Computed values

compound, space group, case, theory, remark, result, observed
Zr3AuS, #63, (023)-oriented surface, r2SCAN, -, work function 3.89 eV, -
NaFe2Mo3O12, #2, -, r2SCAN+U, -, largest atomic moment 4.00 μB; magnetisation 0.00 T; lead of parallel spins over the best other order -2 meV per magnetic atom, -
HgIn2Se3, #160, -, r2SCAN+rVV10, -, formation energy -0.43 eV per atom, -
ordered Sr0.25Ca0.75Si, #25, -, PBEsol, -, phonon-limited resistivity at 300 K along the best direction 25.91 μΩ cm; ratio of the highest to the lowest resistivity by direction 3.29; phonon-limited resistivity at 77 K by Ziman's formula 4.58 μΩ cm; rise of the phonon-limited resistivity with temperature at 300 K 0.386 % per K; Drude lifetime of the electrons at 300 K 16.6 fs; plasma energy in PBEsol 2.69 eV, -
TiGaAl2, #123, spin-orbit: if heavy, linear response in r2SCAN, -, "electron-phonon coupling λ in r2SCAN, with any correction for spin-orbit coupling 0.42", -
C6H5ON2Cl, #14, -, "derived from HSE06+D3, and from the Bethe-Salpeter equation (on r2SCAN's bands, from G0W0's gap), with any spin-orbit correction", -, "photon energy of the first bright exciton, with its try's spin-orbit shift 4.93 eV", -
Pb3O4, #55, -, r2SCAN, -, formation energy -1.13 eV per atom, "Pb3O4 (P42/mbc): formation enthalpy -718.6 kJ/mol (298 K, Kubaschewski thermochemical tables)"
AgZn2F5, C2/m, -, r2SCAN, -, calculated band gap 1.82 eV, -
CuGeAsSe, Pmn21, temperature: 300, HSE06, -, share of the heat-carrying phonons' scattering that is by four-phonon collisions at 300 K by the Boltzmann equation in HSE06 13.1 %; free path beyond which half of the heat is carried at 300 K by the Boltzmann equation in HSE06 163.5 nm, -
pyrochlore Y2Mn2O7, -, "temperature: 300, grain: 20, mass of: Y, mass: 20.0", "Boltzmann equation in r2SCAN, with Y's mass set to 20", without scattering by spins, "mean lattice thermal conductivity at 300 K by the Boltzmann equation in r2SCAN, with one element's mass changed 8.49 W/(m K); lattice thermal conductivity in its best direction at 300 K by the Boltzmann equation in r2SCAN, with one element's mass changed 8.49 W/(m K); lattice thermal conductivity in its worst direction at 300 K by the Boltzmann equation in r2SCAN, with one element's mass changed 8.49 W/(m K); ratio of the best direction's lattice thermal conductivity to the worst's at 300 K by the Boltzmann equation in r2SCAN, with one element's mass changed 1.00; mean lattice thermal conductivity with one isotope of each element at 300 K by the Boltzmann equation in r2SCAN, with one element's mass changed 8.50 W/(m K); lattice thermal conductivity along a at 300 K by the Boltzmann equation in r2SCAN, with one element's mass changed 8.49 W/(m K)", -
Zr3GeO8, #121, -, AMSET (on r2SCAN's bands), -, mobility of electrons in the photodiode 11.6 cm²/(V s); mobility of holes in the photodiode 4.9 cm²/(V s), -
HfZr4O, #15, (310)-oriented surface, r2SCAN, -, surface energy 1.98 J/m², -
Ca3Ni4As4, #71, -, r2SCAN, -, bulk modulus 101 GPa, -
ThMgCd4, #191, -, r2SCAN, -, plasma energy in r2SCAN 4.82 eV; resistivity at 300 K of a square wire 8 nm wide in r2SCAN 28.9 μΩ cm; phonon-limited resistivity at 77 K by Ziman's formula in r2SCAN 5.10 μΩ cm; Drude lifetime of the electrons at 300 K 9.06 fs; rise of the phonon-limited resistivity with temperature at 300 K in r2SCAN 0.342 % per K; ratio of the highest to the lowest resistivity by direction in r2SCAN 1.56, -
ordered In0.75Ga0.25P, #121, temperature: 300, HSE06, -, lattice thermal conductivity along c at 300 K by the Boltzmann equation in HSE06 44.88 W/(m K), -
Mg2NCl, #166, (0001)-oriented surface, r2SCAN, -, surface energy 0.43 J/m², -